Relaxed structures from a DFT study of interstitial Co in GaAs (F-43m)

They can include metastable forms, forms that only their symmetry keeps from distorting, and reference structures, such as a clean host or a free molecule. Many lattices were held, and may come from another functional.

A supercell with the defect (32 As, 1 Co and 32 Ga atoms, charge +1, net moment 2 μB), relaxed in r2SCAN:
65
Lattice="0 11.3437 0 -11.3437 0 0 0 0 11.3437" pbc="T T T"
Ga -2.835 2.848 0.013
Ga -0.013 5.669 0.013
Ga -8.497 8.51 0.013
Ga -5.675 11.331 0.013
Ga -8.453 2.891 0.056
Ga -0.056 11.289 0.056
As -9.925 1.419 1.416
As -4.254 1.419 1.413
As -7.059 4.286 1.449
As -1.425 4.262 1.425
As -9.925 7.091 1.412
As -4.254 7.091 1.419
As -7.083 9.919 1.425
As -1.449 9.896 1.448
Ga -2.847 0.009 2.847
Ga -5.662 2.827 2.847
Ga -0.013 2.848 2.835
Ga -8.518 5.682 2.847
Ga -2.841 5.676 2.841
Ga -11.335 8.497 2.847
Ga -5.668 8.503 2.841
Ga -8.496 11.331 2.835
As -7.095 1.419 4.254
As -1.412 1.419 4.254
As -9.926 4.25 4.254
As -4.254 4.256 4.254
As -7.088 7.091 4.254
As -1.419 7.091 4.254
As -9.925 9.932 4.254
As -4.254 9.925 4.254
Ga -5.662 0.009 5.662
Ga -8.497 2.848 5.675
Ga -2.847 2.827 5.662
Ga -11.336 5.682 5.662
Ga -5.668 5.676 5.668
Ga -8.518 8.497 5.662
Ga -2.842 8.503 5.668
Ga -0.013 11.331 5.675
As -9.926 1.419 7.091
As -4.254 1.419 7.095
As -7.083 4.262 7.083
As -1.449 4.286 7.059
As -9.925 7.091 7.095
As -4.254 7.091 7.088
As -7.059 9.896 7.059
As -1.425 9.919 7.082
Ga -5.675 2.848 8.497
Ga -0.056 2.891 8.453
Ga -8.497 5.669 8.496
Ga -2.847 5.682 8.517
Ga -5.662 8.497 8.518
Ga -0.013 8.51 8.497
Ga -8.454 11.289 8.453
Ga -2.835 11.331 8.496
Co -9.926 1.419 9.926
As -7.091 1.419 9.926
As -1.416 1.419 9.925
As -4.254 4.25 9.926
As -9.926 4.252 9.925
As -7.095 7.091 9.925
As -1.412 7.091 9.926
As -9.926 9.929 9.925
As -4.254 9.932 9.925
Ga -5.662 5.682 11.336
Ga -2.847 8.497 11.335

A supercell with the defect (108 As, 1 Co and 108 Ga atoms, charge +1, net moment 2 μB), relaxed in r2SCAN:
217
Lattice="0 17.0155 0 -17.0155 0 0 0 0 17.0155" pbc="T T T"
Ga -5.675 0 0
Ga -8.505 2.836 0
Ga -2.837 2.85 0.014
Ga -5.674 5.673 0.003
Ga -0.014 5.673 0.014
Ga -14.18 8.511 0
Ga -8.505 8.51 -0.001
Ga -2.837 8.509 0.003
Ga -11.343 11.342 0.002
Ga -5.674 11.341 0
Ga 0 11.341 0
Ga -14.166 14.178 0.014
Ga -8.506 14.178 0.003
Ga -11.343 17.002 0.014
Ga -14.123 2.892 0.056
Ga -0.056 16.96 0.056
As -15.598 1.418 1.417
As -9.925 1.417 1.416
As -4.256 1.419 1.416
As -7.091 4.254 1.418
As -1.428 4.263 1.428
As -15.599 7.091 1.415
As -9.922 7.094 1.42
As -4.257 7.092 1.419
As -12.762 9.924 1.418
As -7.09 9.925 1.419
As -1.419 9.926 1.419
As -15.597 12.76 1.416
As -9.924 12.759 1.418
As -4.259 12.757 1.421
As -12.752 15.588 1.428
As -7.089 15.597 1.419
As -12.728 4.288 1.451
As -1.452 15.564 1.452
Ga -5.674 2.839 2.837
Ga -0.014 2.85 2.838
Ga -8.506 5.673 2.837
Ga -2.847 5.683 2.847
Ga -11.342 8.51 2.837
Ga -5.674 8.51 2.838
Ga -0.003 8.51 2.837
Ga -14.177 11.342 2.837
Ga -8.506 11.342 2.837
Ga -2.838 11.341 2.838
Ga -11.333 14.169 2.847
Ga -5.674 14.178 2.838
Ga -14.166 17.001 2.838
Ga -8.506 17.013 2.837
Ga -2.852 0.011 2.851
Ga -11.328 2.825 2.851
Ga -14.191 5.687 2.851
Ga -17.005 14.164 2.852
As -12.764 1.417 4.255
As -7.09 1.418 4.254
As -1.416 1.419 4.256
As -15.599 4.251 4.255
As -9.922 4.256 4.258
As -4.257 4.253 4.257
As -12.76 7.094 4.258
As -7.09 7.09 4.255
As -1.418 7.092 4.257
As -15.598 9.925 4.254
As -9.926 9.926 4.255
As -4.255 9.925 4.255
As -12.762 12.759 4.257
As -7.091 12.76 4.255
As -1.421 12.757 4.259
As -15.597 15.6 4.256
As -9.924 15.597 4.257
As -4.259 15.595 4.259
Ga -5.674 0 5.674
Ga 0 0 5.675
Ga -14.18 2.836 5.674
Ga -8.505 2.836 5.674
Ga -2.837 2.839 5.674
Ga -11.342 5.673 5.673
Ga -5.674 5.673 5.674
Ga -0.002 5.673 5.674
Ga -14.18 8.51 5.674
Ga -8.507 8.508 5.672
Ga -2.837 8.51 5.674
Ga -11.342 11.342 5.674
Ga -5.673 11.343 5.673
Ga 0 11.341 5.674
Ga -14.177 14.178 5.674
Ga -8.506 14.178 5.674
Ga -2.838 14.178 5.674
Ga -11.343 17.013 5.674
As -15.598 1.418 7.09
As -9.926 1.418 7.09
As -4.254 1.418 7.09
As -12.761 4.254 7.088
As -7.09 4.254 7.09
As -1.419 4.254 7.091
As -15.598 7.089 7.09
As -9.925 7.09 7.09
As -4.255 7.09 7.09
As -12.762 9.926 7.09
As -7.09 9.925 7.09
As -1.419 9.925 7.09
As -15.598 12.762 7.09
As -9.926 12.761 7.09
As -4.255 12.76 7.091
As -12.762 15.597 7.091
As -7.09 15.597 7.09
As -1.419 15.597 7.089
Ga -14.18 0 8.505
Ga -8.505 0.001 8.505
Ga -11.342 2.839 8.505
Ga -5.674 2.836 8.505
Ga 0 2.836 8.505
Ga -14.176 5.674 8.505
Ga -8.506 5.674 8.505
Ga -2.837 5.673 8.506
Ga -11.342 8.51 8.506
Ga -5.672 8.508 8.507
Ga 0.001 8.51 8.505
Ga -14.18 11.342 8.505
Ga -8.507 11.344 8.507
Ga -2.837 11.342 8.506
Ga -11.342 14.179 8.506
Ga -5.674 14.178 8.506
Ga -0.003 14.179 8.506
Ga -2.837 17.013 8.506
As -12.764 1.42 9.924
As -7.09 1.418 9.926
As -1.416 1.417 9.925
As -15.596 4.252 9.924
As -9.923 4.254 9.923
As -4.258 4.256 9.922
As -12.761 7.093 9.923
As -7.09 7.09 9.925
As -1.42 7.094 9.922
As -15.598 9.926 9.926
As -9.925 9.926 9.925
As -4.255 9.926 9.926
As -12.76 12.757 9.921
As -7.09 12.761 9.926
As -1.418 12.759 9.924
As -15.599 15.6 9.925
As -9.921 15.595 9.921
As -4.257 15.597 9.924
Ga -11.328 0.012 11.328
Ga -8.505 2.839 11.342
Ga -2.851 2.825 11.328
Ga -14.165 2.851 11.342
Ga -17.004 5.688 11.328
Ga -11.332 5.684 11.332
Ga -5.674 5.674 11.342
Ga -14.176 8.51 11.342
Ga -8.506 8.51 11.342
Ga -2.837 8.51 11.342
Ga -11.342 11.342 11.342
Ga -5.674 11.342 11.342
Ga -0.002 11.342 11.343
Ga -14.191 14.165 11.328
Ga -8.506 14.179 11.342
Ga -2.847 14.168 11.333
Ga -5.674 17.013 11.343
Ga -0.014 17.002 11.343
As -1.451 4.288 12.728
As -12.727 15.564 12.727
As -15.597 1.419 12.763
As -9.924 1.419 12.764
As -4.255 1.417 12.765
As -12.751 4.264 12.751
As -7.088 4.254 12.761
As -15.596 7.092 12.764
As -9.923 7.093 12.762
As -4.258 7.094 12.76
As -12.761 9.927 12.761
As -7.09 9.926 12.762
As -1.419 9.924 12.762
As -15.599 12.761 12.764
As -9.921 12.757 12.76
As -4.257 12.759 12.762
As -7.091 15.597 12.762
As -1.428 15.588 12.752
Ga -0.057 2.893 14.123
Ga -14.123 16.959 14.123
Ga -8.505 0 14.179
Ga -5.675 2.836 14.18
Ga -11.341 2.851 14.165
Ga -14.165 5.674 14.165
Ga -8.505 5.674 14.177
Ga -2.851 5.687 14.191
Ga -11.342 8.51 14.177
Ga -5.674 8.51 14.18
Ga 0 8.511 14.18
Ga -14.18 11.341 14.18
Ga -8.505 11.342 14.18
Ga -2.837 11.342 14.177
Ga -11.328 14.165 14.19
Ga -5.674 14.179 14.177
Ga -0.014 14.178 14.166
Ga -2.837 17.002 14.166
Co -15.596 1.419 15.595
As -12.762 1.419 15.597
As -7.09 1.418 15.598
As -1.417 1.418 15.598
As -15.597 4.253 15.597
As -9.924 4.252 15.596
As -4.255 4.251 15.599
As -12.764 7.092 15.596
As -7.09 7.089 15.598
As -1.416 7.091 15.599
As -15.598 9.926 15.598
As -9.926 9.926 15.598
As -4.254 9.925 15.598
As -12.764 12.76 15.599
As -7.09 12.762 15.598
As -1.416 12.76 15.597
As -15.598 15.599 15.598
As -9.925 15.6 15.599
As -4.256 15.6 15.597
Ga -11.328 5.688 17.004
Ga -2.852 14.164 17.005

A supercell with the defect (32 As, 1 Co and 32 Ga atoms, charge +1, net moment 2 μB), relaxed in HSE06 with r2SCAN's correction to the forces for the k-mesh:
65
Lattice="0 11.3332 0 -11.3332 0 0 0 0 11.3332" pbc="T T T"
Ga -2.831 2.844 0.011
Ga -0.011 5.664 0.011
Ga -8.49 8.503 0.011
Ga -5.669 11.322 0.012
Ga -8.439 2.895 0.061
Ga -0.064 11.27 0.064
As -9.917 1.417 1.414
As -4.25 1.417 1.411
As -1.423 4.257 1.423
As -9.916 7.084 1.411
As -4.25 7.083 1.419
As -7.077 9.911 1.423
As -7.048 4.286 1.452
As -1.454 9.88 1.454
Ga -2.846 0.01 2.846
Ga -5.655 2.823 2.846
Ga -0.011 2.844 2.831
Ga -8.511 5.679 2.846
Ga -2.838 5.67 2.838
Ga -11.324 8.487 2.846
Ga -5.664 8.496 2.838
Ga -8.49 11.322 2.831
As -7.089 1.417 4.25
As -1.411 1.417 4.249
As -9.917 4.245 4.25
As -4.25 4.252 4.25
As -9.916 9.923 4.25
As -7.081 7.084 4.25
As -1.419 7.083 4.25
As -4.25 9.915 4.25
Ga -5.656 0.01 5.656
Ga -8.489 2.845 5.669
Ga -2.846 2.823 5.655
Ga -11.324 5.678 5.656
Ga -5.663 5.67 5.663
Ga -8.511 8.488 5.655
Ga -2.838 8.496 5.663
Ga -0.012 11.322 5.669
As -1.452 4.286 7.048
As -7.048 9.882 7.048
As -9.916 1.418 7.084
As -4.25 1.417 7.089
As -7.077 4.257 7.077
As -9.917 7.084 7.089
As -4.25 7.084 7.081
As -1.423 9.911 7.077
Ga -0.061 2.895 8.439
Ga -8.439 11.273 8.439
Ga -5.669 2.845 8.489
Ga -8.489 5.664 8.489
Ga -2.846 5.679 8.511
Ga -5.655 8.488 8.511
Ga -0.011 8.503 8.49
Ga -2.831 11.322 8.489
Co -9.917 1.418 9.916
As -7.084 1.418 9.916
As -1.414 1.417 9.917
As -9.916 4.249 9.916
As -4.25 4.245 9.917
As -7.089 7.084 9.917
As -1.411 7.084 9.916
As -9.917 9.921 9.917
As -4.25 9.923 9.916
Ga -5.656 5.678 11.324
Ga -2.846 8.487 11.324

A supercell with the defect (32 As, 1 Co and 32 Ga atoms, charge +1, net moment 2 μB), relaxed in PBEsol with r2SCAN's correction to the forces for the k-mesh:
65
Lattice="0 11.3667 0 -11.3667 0 0 0 0 11.3667" pbc="T T T"
Ga -2.833 2.851 0.01
Ga -0.01 5.674 0.01
Ga -8.515 8.533 0.01
Ga -5.692 11.356 0.01
Ga -8.474 2.892 0.051
Ga -0.051 11.315 0.051
As -9.945 1.421 1.402
As -4.262 1.421 1.412
As -1.429 4.271 1.429
As -9.945 7.105 1.412
As -4.262 7.105 1.422
As -7.095 9.938 1.429
As -7.074 4.293 1.451
As -1.451 9.916 1.451
Ga -0.01 2.851 2.833
Ga -2.848 5.689 2.848
Ga -5.678 8.519 2.848
Ga -8.515 11.356 2.833
Ga -2.852 0.009 2.852
Ga -5.674 2.832 2.852
Ga -8.535 5.693 2.852
Ga -11.357 8.515 2.852
As -7.112 1.421 4.262
As -1.412 1.421 4.262
As -9.945 4.254 4.262
As -4.262 4.264 4.262
As -7.103 7.105 4.262
As -1.422 7.105 4.262
As -4.262 9.945 4.262
As -9.945 9.955 4.262
Ga -5.674 0.009 5.674
Ga -2.852 2.832 5.674
Ga -8.515 2.851 5.692
Ga -11.357 5.693 5.674
Ga -5.678 5.689 5.678
Ga -8.535 8.515 5.674
Ga -2.848 8.519 5.678
Ga -0.01 11.356 5.692
As -9.945 1.421 7.122
As -4.262 1.421 7.113
As -7.095 4.271 7.095
As -1.451 4.293 7.074
As -9.945 7.105 7.113
As -4.262 7.105 7.103
As -7.074 9.916 7.074
As -1.429 9.938 7.095
Ga -5.692 2.851 8.515
Ga -0.051 2.892 8.474
Ga -8.515 5.674 8.515
Ga -2.852 5.693 8.535
Ga -5.674 8.515 8.535
Ga -0.01 8.533 8.515
Ga -8.474 11.315 8.474
Ga -2.833 11.356 8.515
Co -9.946 1.421 9.946
As -7.122 1.421 9.945
As -1.402 1.421 9.945
As -9.945 4.245 9.945
As -4.262 4.254 9.945
As -7.112 7.105 9.945
As -1.412 7.105 9.945
As -9.945 9.964 9.945
As -4.262 9.955 9.945
Ga -5.674 5.693 11.357
Ga -2.852 8.515 11.357
